Calculated properties

Within HSE06, monoclinic Na4MgSi2Se6 (space group C2) is found to have a computed maximum bandgap in the neighbourhood of the Fermi energy of 3.774 eV and a computed HOMO-LUMO energy gap ΔEHL of 3.774 eV. When it is measured, the band gap is 2.85 eV (monoclinic).
triclinic SeS (space group P1) was studied in GW (G0W0 from r2SCAN), where its computed maximum bandgap in the neighbourhood of the Fermi energy equals 1.973 eV and its computed HOMO-LUMO energy gap ΔEHL equals 1.973 eV.
Within r2SCAN+D3(BJ)-ATM, trigonal Na2ZrF6 (space group P-31m) is found to have a computed maximum bandgap in the neighbourhood of the Fermi energy of 7.793 eV and a computed HOMO-LUMO energy gap ΔEHL of 7.793 eV.
Within PBEsol, Yb_{Si} (site 1 of 2) in keatite (SiO2) (space group P43212) (1 in 12) is found to have a computed maximum bandgap in the neighbourhood of the Fermi energy of 4.913 eV and a computed HOMO-LUMO energy gap ΔEHL of 0.000 eV. Experiment gives undoped SiO2 (quartz, P3121) a band gap of 9.0 eV (approximate).
B_{Sn} in stannite Cu2ZnSnSe4 (1 in 4) was studied in HSE06, where its computed maximum bandgap in the neighbourhood of the Fermi energy equals 0.780 eV and its computed HOMO-LUMO energy gap ΔEHL equals 0.000 eV. In experiments on undoped Cu2ZnSnSe4 (kesterite), the band gap is 1.0 eV (direct).
Within r2SCAN0, monoclinic double perovskite Sr2CaMoO6 is found to have a computed maximum bandgap in the neighbourhood of the Fermi energy of 4.909 eV and a computed HOMO-LUMO energy gap ΔEHL of 4.909 eV. In experiments on it, the optical gap is 2.7 eV (at room temperature, from the onset of optical absorption).
Within PBEsol, O_{i}⁰ in scheelite-type YVO4 (24-atom cell) is found to have a computed maximum bandgap in the neighbourhood of the Fermi energy of 2.342 eV and a computed HOMO-LUMO energy gap ΔEHL of 2.342 eV. When undoped YVO4 (zircon, I41/amd) is measured, the band gap is 3.8 eV (single crystal, optical absorption and reflectance).
Within M06-SX, Mg_{Na} in tetragonal NaLi2CrO4 (space group I-42m) (1 in 4) (remark: doubtful) is found to have a computed maximum bandgap in the neighbourhood of the Fermi energy of 1.426 eV.
Ga_{Mg} in MgO (3.7% Ga) was studied in MS-PBEl, where its computed maximum bandgap in the neighbourhood of the Fermi energy equals 3.539 eV and its computed HOMO-LUMO energy gap ΔEHL equals 0.058 eV. When undoped MgO (NaCl type, Fm-3m) is measured, the band gap is 8.0 eV.
Within GW (G0W0 from r2SCAN), As_{S} in monoclinic SiSSe (space group C2/m) (6.25% As) is found to have a computed maximum bandgap in the neighbourhood of the Fermi energy of 2.228 eV and a computed HOMO-LUMO energy gap ΔEHL of 2.228 eV.
S substituting for O (next to 1 Ga and 3 Sn) in CuSn2GaO4 (space group C2/m) (1 in 16) was studied in r2SCAN, where its computed maximum bandgap in the neighbourhood of the Fermi energy equals 1.399 eV and its computed HOMO-LUMO energy gap ΔEHL equals 1.399 eV.
W_{Sb} in tetragonal Li3SbS4 (space group I-42m) (1 in 8) was studied in HISS, where its computed maximum bandgap in the neighbourhood of the Fermi energy equals 2.027 eV, its computed HOMO-LUMO energy gap ΔEHL equals 1.761 eV, its net μ_spin per cell equals 1 μ_B and its maximum local spin moment equals 0.594 μ_B.
Within r2SCAN, Te_{Bi} in monoclinic Lu3BiO3 (space group C2/m) (1 in 4) is found to have a computed maximum bandgap in the neighbourhood of the Fermi energy of 0.269 eV and a computed HOMO-LUMO energy gap ΔEHL of 0.000 eV.
A neutral K vacancy in K2Se5 (space group C2/m) (28-atom cell) was studied in EV93, where its computed maximum bandgap in the neighbourhood of the Fermi energy equals 1.129 eV and its computed HOMO-LUMO energy gap ΔEHL equals 0.000 eV.
Cr_{B} in chalcopyrite CuBSe2 (1 in 10) was studied in HSE06, where its computed maximum bandgap in the neighbourhood of the Fermi energy equals 1.356 eV, its computed HOMO-LUMO energy gap ΔEHL equals 0.478 eV, its net μ_spin per cell equals 3 μ_B and its maximum local spin moment equals 3.159 μ_B.
Ir_{Al} in Rh2O3(II)-type Al2O3 (1 in 16) was studied in LDA, where its computed maximum bandgap in the neighbourhood of the Fermi energy equals 3.049 eV and its computed HOMO-LUMO energy gap ΔEHL equals 3.049 eV. As measured, undoped Al2O3 (R-3c) has a band gap of 9.6 eV (XPS valence edge plus core-level electron energy loss onset).
A neutral Ba vacancy in BaZnOS (space group Pca21) (32-atom cell) was studied in DD-r2SCANH, where its computed maximum bandgap in the neighbourhood of the Fermi energy equals 1.700 eV, its net μ_spin per cell equals 2 μ_B and its maximum local spin moment equals 0.447 μ_B. When undoped BaZnOS (orthorhombic) is measured, the band gap is 3.9 eV.
In3NP2 (space group Imm2) was studied in HSE06, where its computed maximum bandgap in the neighbourhood of the Fermi energy equals 0.296 eV and its computed HOMO-LUMO energy gap ΔEHL equals 0.296 eV.
Within HSE06, 1T-SnS2 is found to have a computed maximum bandgap in the neighbourhood of the Fermi energy of 2.342 eV and a computed HOMO-LUMO energy gap ΔEHL of 2.342 eV. In experiments on SnS2 (P-3m1), the band gap is 2.28 eV (single crystal, p-type, halogen-free vapor transport, 5% excess sulfur).
A neutral Ni vacancy (4-fold site) in NiSiO3 (space group C2/c) (40-atom cell) was studied in r2SCAN+rVV10 (remark: doubtful), where its computed maximum bandgap in the neighbourhood of the Fermi energy equals 1.252 eV.
Within RS-DDH, a neutral In vacancy in Rb2LiInF6 (space group Fm-3m) (40-atom cell) is found to have a computed maximum bandgap in the neighbourhood of the Fermi energy of 8.646 eV, a computed HOMO-LUMO energy gap ΔEHL of 1.610 eV, a net μ_spin per cell of 3 μ_B and a maximum local spin moment of 0.461 μ_B.
Within HSE06, Sn_{Pb} (site 4 of 4) in orthorhombic Pb8S7Se (space group Cmmm) (6.25% Sn) is found to have a computed maximum bandgap in the neighbourhood of the Fermi energy of 0.649 eV and a computed HOMO-LUMO energy gap ΔEHL of 0.649 eV.
V_{Zn}⁰ (next to 3 S and 1 Se) in orthorhombic CdZn3S3Se (space group Pma2) (32-atom cell) was studied in HSE06 (remark: doubtful: the moment doesn't fit the electron count, so bands are partly filled on this k-mesh), where its computed maximum bandgap in the neighbourhood of the Fermi energy equals 2.178 eV, its computed HOMO-LUMO energy gap ΔEHL equals 0.000 eV, its net μ_spin per cell equals 0.750 μ_B and its maximum local spin moment equals 0.285 μ_B.
V_{Te}⁰ (site 6 of 6) in a sheet of InGa2Te3 (36-atom cell) was studied in HSE03, where its computed maximum bandgap in the neighbourhood of the Fermi energy equals 1.334 eV and its computed HOMO-LUMO energy gap ΔEHL equals 1.334 eV.